First-principles data

r2SCAN+DMFT at 600 K with a fixed double counting, paramagnetic run on C38-type manganese aluminum germanide, double counting: fixed, bands: r2scan, kelvin: 600 finished: gap in the paramagnetic DMFT spectral function = 0.0 eV, long-time μ_loc (DMFT) = 1.97 μB, DMFT instantaneous local magnetic moment = 2.6 μB [measured: MnAlGe (P4/nmm): band gap = 0 eV (metallic, no gap)]